Computed values

At the r²SCAN+rVV10 with HSE06 band edges level, tetragonal Nd2O2Te(103) on a cubic InP(110) substrate (remark: 4f levels left out) shows a valence band offset Ev(Nd2O2Te) − Ev(InP) of 0.236 eV and a conduction band offset Ec(Nd2O2Te) − Ec(InP) of 1.03 eV.

According to r²SCAN+rVV10, ScZrTiOs3 (Amm2) has an interfacial adhesion work with MgO(001) computed using r2SCAN+rVV10 of 1.31 J/m².

At the r²SCAN+rVV10 with HSE06 band edges level, 3C-Ag(100) deposited on cubic SrO(100) (remark: this method failed a lab check: a barrier's change between two metals on one substrate) shows a Schottky barrier to the conduction band of 2.41 eV and a Schottky barrier to the valence band of 2.37 eV.

According to r²SCAN+rVV10, cubic SrF2(110) on top of orthorhombic CaSnO3(001) has an ideal work of separation (W_sep) of 0.948 J/m², a minimum distance across the interface d_min of 2.31 Å and a potential step due to the interface dipole of -0.801 eV.

According to r²SCAN+rVV10, R-3m BaSiF6(10-10) on C2/c SrGeO3(10-1) has an ideal work of separation (W_sep) of 0.753 J/m², a minimum distance across the interface d_min of 2.47 Å and a potential step due to the interface dipole of -0.156 eV.

According to r²SCAN+rVV10, tetragonal MoO2(100) on top of face-centered cubic Pd(111), lattice match 2 has an ideal work of separation (W_sep) of 1.73 J/m², a minimum distance across the interface d_min of 2.00 Å and a contact potential difference Φ(MoO2) − Φ(Pd) of 0.853 eV.

According to r²SCAN+rVV10 with HSE06 band edges, orthorhombic GeS(001) on a monoclinic InTaO4(010) substrate has a valence band offset Ev(GeS) − Ev(InTaO4) of 3.00 eV and a conduction band offset Ec(GeS) − Ec(InTaO4) of -0.669 eV.

According to r²SCAN+rVV10 with HSE06 band edges, the WO3(−101)/Pt3Sn(111) interface has a Schottky barrier to the conduction band of 0.0632 eV.

According to r²SCAN with HSE06 band edges, AuCr on amorphous HfO2 (remark: a learned potential made the glass; doubtful) has a Schottky barrier to the valence band of 3.65 eV.

According to r²SCAN+rVV10, P63/mmc Ru(0001) on P63/m Si3N4(10-10) has a minimum distance across the interface d_min of 2.10 Å and a potential step due to the interface dipole of -0.252 eV.

At the r²SCAN+rVV10 level, orthorhombic Sr2Ta2O7(010) on top of orthorhombic Sr2Nb2O7(010) shows an ideal work of separation (W_sep) of 1.28 J/m², a minimum distance across the interface d_min of 2.49 Å and a potential step due to the interface dipole of -0.0617 eV.

At the r²SCAN+rVV10 with HSE06 band edges level, cubic NaF(100) on a trigonal Hf2N2S(0001) substrate shows a valence band offset Ev(NaF) − Ev(Hf2N2S) of -4.66 eV and a conduction band offset Ec(NaF) − Ec(Hf2N2S) of 2.43 eV.

According to r²SCAN+rVV10, P63/mmc MnAs(10-10) on Pnma Sb2S3(100) has a minimum distance across the interface d_min of 2.52 Å and a potential step due to the interface dipole of 0.503 eV.

At the r²SCAN+rVV10 with HSE06 band edges level, rhombohedral Sb(01-15) deposited on tetragonal GeO2(100), lattice match 2 (remark: this method failed a lab check: a barrier's change between two metals on one substrate) shows a Schottky barrier to the conduction band of -0.134 eV and a Schottky barrier to the valence band of 3.88 eV.

According to r²SCAN+rVV10, Fm-3m CdO(100) on Pm-3m SrTiO3(100) has an ideal work of separation (W_sep) of 1.58 J/m², a minimum distance across the interface d_min of 2.12 Å and a potential step due to the interface dipole of -1.38 eV.

According to DFT (r2SCAN), the Cu1 Na1 O6 Ta2 (211) surface (P4_2/nmc) (remark: may be polar) has a surface formation energy of 1.30 J/m².

According to r²SCAN+rVV10 with HSE06 band edges, ML antimonene/VSe2 (remark: this method failed a lab check: a barrier's change between two contacts, against spectra) has a Schottky barrier to the conduction band of 1.30 eV and a Schottky barrier to the valence band of 0.167 eV.

At the r²SCAN+rVV10 with HSE06 band edges level, triclinic HfZrO4(001) [baddeleyite (001)] on a cubic C(100) substrate shows a valence band offset Ev(HfZrO4) − Ev(C) of -3.19 eV and a conduction band offset Ec(HfZrO4) − Ec(C) of -3.13 eV.

At the r²SCAN+rVV10 with HSE06 band edges level, cubic KMgF3(100) on a cubic ThO2(111) substrate, lattice match 3 shows a valence band offset Ev(KMgF3) − Ev(ThO2) of -2.53 eV and a conduction band offset Ec(KMgF3) − Ec(ThO2) of 1.24 eV.

At the DFT (r2SCAN) level, the (010) surface of Zr3P (Cmcm) shows a vacuum work function of 3.84 eV.

At the r²SCAN+rVV10 level, rhombohedral Bi2Se3(0001) on top of orthorhombic MgB7(001) shows an ideal work of separation (W_sep) of 1.54 J/m², a minimum distance across the interface d_min of 2.04 Å and a potential step due to the interface dipole of 0.487 eV.

At the r²SCAN with HSE06 band edges level, a film of Eu on BAs(110) (remark: this method failed a lab check: a barrier's change between two contacts on one III–V crystal; this method failed a lab check: a barrier's change between two nitrides or other such compounds on Si or Ge) shows a Schottky barrier to the conduction band of 1.38 eV and a Schottky barrier to the valence band of 0.379 eV.

According to hybrid DFT (HSE06), Ga1 In1 N2 (Pna2_1) has a calculated min. direct gap of 1.76 eV and a calculated fundamental gap including spin–orbit effects of 1.76 eV. When In0.5Ga0.5N (alloy, wurtzite, P63mc) is measured, the band gap is 1.75 eV (film, 295 K, optical absorption).

According to r²SCAN+rVV10 with HSE06 band edges, orthorhombic MoO3(100) on a rhombohedral Al2O3(11-23) substrate has a valence band offset Ev(MoO3) − Ev(Al2O3) of -1.34 eV and a conduction band offset Ec(MoO3) − Ec(Al2O3) of -6.33 eV.

At the r²SCAN+rVV10, for its lowest face level, Bi13 La1 Sc26 (P4mm) shows a specific surface energy of 0.82 J/m² and a work function of 3.42 eV.

At the r²SCAN+rVV10 with HSE06 band edges level, Pmc21 AlInN2(010) [wurtzite (10-10)] on Fm-3m CdO(100) shows a valence band offset Ev(AlInN2) − Ev(CdO) of 0.635 eV and a conduction band offset Ec(AlInN2) − Ec(CdO) of 2.27 eV.

According to DFT (r2SCAN), a film of Ru2Si on CdSe(000-1) has an interfacial energy γ of 1.19 J/m².

At the r²SCAN+rVV10 level, a bilayer with ZnPS3 on top of MoO3 (remark: unreliable, as it has next to no gap) shows an interfacial binding energy (Eb) of 9.47 meV/Å^2, a d_int of 3.05 Å and an interface dipole barrier of -0.337 eV.

According to DFT (r2SCAN), Ca2 N1 Sn1 (Cmcm) has a volume of 21.7 Å^3/atom.

At the r²SCAN+rVV10 with HSE06 band edges level, cubic RbCl(100) on a B1 LiH(100) substrate shows a valence band offset Ev(RbCl) − Ev(LiH) of -1.96 eV and a conduction band offset Ec(RbCl) − Ec(LiH) of 0.365 eV.

According to r²SCAN+rVV10, Im-3m Ta(110) on C2/c Pd5B2(100) has an ideal work of separation (W_sep) of 4.44 J/m², a minimum distance across the interface d_min of 2.36 Å and a contact potential difference Φ(Ta) − Φ(Pd5B2) of 0.142 eV.

At the r²SCAN+rVV10 level, face-centered cubic Au(100) on top of monoclinic Y2SiO5(10-1) shows a minimum distance across the interface d_min of 2.28 Å and a potential step due to the interface dipole of 0.263 eV.